Calculated properties

According to LDA, MoNbAl2 (P4/mmm, #123) has a calculated VBM–CBM gap of 0.00 eV. At the HSEsol+SOC level, Ca4Au4AsP3 (Imm2, #44) shows a calculated VBM–CBM gap of 0.00 eV. At the LDA level, ZrV2S2Se4 (C2/m) shows a calculated VBM–CBM gap of 0.00 eV. According to HSE06, ZnSe (P3m1, #156) (+3% biaxial strain in the (0001) plane, other dimensions held) has a calculated VBM–CBM gap of 2.12 eV. When unstrained ZnSe (F-43m) is measured, the band gap is 2.7 eV (bulk). According to HSE06, CaCu2Sn2 (C2/m) has a calculated VBM–CBM gap of 0.00 eV. According to HSE06, Hf4N (Cmmm) (on the lattice of Ti4N) has a calculated VBM–CBM gap of 0.00 eV. According to HSE06, RbTaSCl4 (C2, #5) (+2% biaxial strain in the (010) plane, other dimensions held) has a calculated VBM–CBM gap of 3.50 eV. According to HSE06, GaBNP (P3m1, #156) (-4.5% biaxial strain in the (10-10) plane, other dimensions held) has a calculated VBM–CBM gap of 1.57 eV. At the HSE06 level, Hf6PtAl2 (P-62m, #189) shows a calculated VBM–CBM gap of 0.00 eV. According to PBEsol, Ga2AlNP2 (I-4m2, #119) (-3.6% biaxial strain in the (001) plane, other dimensions held) has a calculated VBM–CBM gap of 0.47 eV. According to PBEsol, NbAu2 (Immm, #71) has a calculated VBM–CBM gap of 0.00 eV. At the HSE06 level, Au4Cu2Ga (I4/mmm, #139) shows a calculated VBM–CBM gap of 0.00 eV. According to HSE06, Na3AuS2 (R-3c, #167) has a calculated VBM–CBM gap of 3.45 eV. According to HSE06, Cu2InAlS4 (I-42m) has a calculated VBM–CBM gap of 1.79 eV. According to optB86b-vdW, zinc-blende GaSb (F-43m) has a calculated VBM–CBM gap of 0.00 eV. In the lab, it shows a band gap of 0.81 eV (zincblende, 4 K). According to r2SCAN, MgZn4SeTe4 (R3m, #160) (at 4 GPa) has a calculated VBM–CBM gap of 1.36 eV. At the HSE06 level, TiRhAs (F-43m, #216) (+1% uniaxial strain along [111]) shows a calculated VBM–CBM gap of 1.62 eV. According to HSEsol, Pd4Au (Immm) (+0.5% biaxial strain in the (010) plane) has a calculated VBM–CBM gap of 0.00 eV. According to QSGW, HgInPS (R3m, #160) has a calculated VBM–CBM gap of 1.10 eV. According to GLLB-SC, chalcopyrite CuInTe2 (-1.5% biaxial strain in the (110) plane) has a calculated VBM–CBM gap of 0.70 eV. In the lab, unstrained CuInTe2 (I-42d) shows a band gap of 1.0 eV. At the HSE03 level, Ti2CuAg3 (P-6m2) (+1.5% biaxial strain in the (11-20) plane) shows a calculated VBM–CBM gap of 0.00 eV. According to HSE03+SOC, CoAgSn2 (P-3m1, #164) has a calculated VBM–CBM gap of 0.00 eV. According to HSE12s, SrLaAu2P2 (P-3m1) (-3.6% uniaxial strain along [11-20]) has a calculated VBM–CBM gap of 0.00 eV. According to r2SCAN-L, NbMo2AlC2 (P63/mmc, #194) has a calculated VBM–CBM gap of 0.00 eV. At the r2SCAN level, Pt3Cu2Ge (Cmmm, #65) shows a calculated VBM–CBM gap of 0.00 eV. At the HSE06 level, LiHBrI (Pm, #6) shows a calculated VBM–CBM gap of 4.35 eV. According to HSE06, B2 CoAl (+3.6% shear strain between [110] and [001]) has a calculated VBM–CBM gap of 0.00 eV. In experiments on unstrained CoAl (Pm-3m), the band gap is 0 eV (metallic, no gap). According to LDA, Cs4OI2 (I4/mmm, #139) has a calculated VBM–CBM gap of 0.80 eV. According to HSEsol, MgCd3Zn2O6 (P3m1, #156) has a calculated VBM–CBM gap of 1.31 eV. According to HSE06, Sc3ZnAl2 (P4/mmm, #123) (-1.5% biaxial strain in the (110) plane) has a calculated VBM–CBM gap of 0.00 eV. At the PBEsol+SOC level, Mn2CoSn3 (Cmmm, #65) shows a calculated VBM–CBM gap of 0.00 eV. According to SCAN, LaTiSiGe2 (I-4m2, #119) (on the lattice of LaTiAlGe2) has a calculated VBM–CBM gap of 0.00 eV.